Computed values

ZnSnO3 (Amm2) | DD-r2SCANH | calculated band gap 3.53 eV; vs experimental value: ZnSnO3 (R-3): band gap = 3.7 eV (powder, optical absorption)
Cu2TlAlSe4 (I-42m) | TASK | calculated band gap 0.00 eV
CoFe₂ (I4/mmm), under an applied pressure of 16 GPa | HSE06 hybrid DFT | calculated band gap 0.00 eV
SnCdAg₂SSe₃ (Cm) | OFR2 (remark: doubtful: the gap is so narrow that the bands may be crossed or inverted) | calculated band gap 0.03 eV
full-Heusler SnNi₂Nb | PBEsol+SOC | calculated band gap 0.00 eV; vs experimental value: band gap = 0 eV (Heusler, a metal, no gap)
ZnCd₂CaTe₄ (R3m) | PBE0 | calculated band gap 2.44 eV
NiVBaP₂ (I4̄m2), biaxial ε_∥ = +1.6%, (110) plane | PBEsol+DMFT | calculated band gap 0.00 eV
ordered In₀.₅Ga₀.₅SbO₄ (P1̄) | HSE12s | calculated band gap 3.63 eV
Hf₃CO₂ (Immm), biaxial ε_∥ = +2%, (001) plane | HSE06 hybrid DFT | calculated band gap 0.00 eV
Na4Br3F (Pm-3m) | DFT (PBEsol) | calculated band gap 4.21 eV
CdHgSTe (Cm), +3.6% shear strain between [010] and [001] | r2SCAN meta-GGA | calculated band gap 0.21 eV
Ac₂O₃ (P3̄m1), under an applied pressure of 8 GPa | HSE06 hybrid DFT | calculated band gap 5.26 eV
ordered Mg₀.₂₅Hg₀.₇₅S₀.₅Te₀.₅ (R3m) | OFR2 | calculated band gap 0.00 eV
fluorite-type LaH2 (Fm-3m), +1% biaxial strain in the (110) plane | DFT-LDA | calculated band gap 0.00 eV; vs experimental value: unstrained LaH2 (Fm-3m): band gap = 0 eV (a metal, no gap)
ordered SnS₁.₅Se₀.₅ (P1̄) | r2SCAN+D3(BJ) | calculated band gap 1.13 eV
FeB-type LaSi (Pnma) | HSE06 hybrid DFT | calculated band gap 0.00 eV; vs experimental value: band gap = 0 eV (metallic, no gap)
NbSi₄C₅ (Imm2) | DFT-LDA | calculated band gap 0.00 eV
AlIn₄CuTe₈ (P4̄2m) | HSE06 hybrid DFT | calculated band gap 1.18 eV
Ni₂B (I4/mcm), +2% (001) biaxial strain, out-of-plane dimension fixed | HSE06 hybrid DFT | calculated band gap 0.00 eV; vs experimental value: unstrained Ni2B (I4/mcm): band gap = 0 eV (metallic, no gap)
Sc₂PBi (P6₃/mmc), under an applied pressure of 1.5 GPa | HISS | calculated band gap 0.00 eV
ZnAg₂SiSTe₃ (Cm) | HSE06 hybrid DFT | calculated band gap 0.97 eV
ordered Ga₀.₅Al₀.₅As₀.₇₅Sb₀.₂₅ (Cmm2) | HSE06 hybrid DFT | calculated band gap 1.15 eV
Mg3BN3 (P4/mmm) | OFR2 | calculated band gap 0.30 eV
ordered Mg₀.₅Zn₀.₅S₀.₇₅Te₀.₂₅ (P3m1) | HSE06 hybrid DFT | calculated band gap 1.12 eV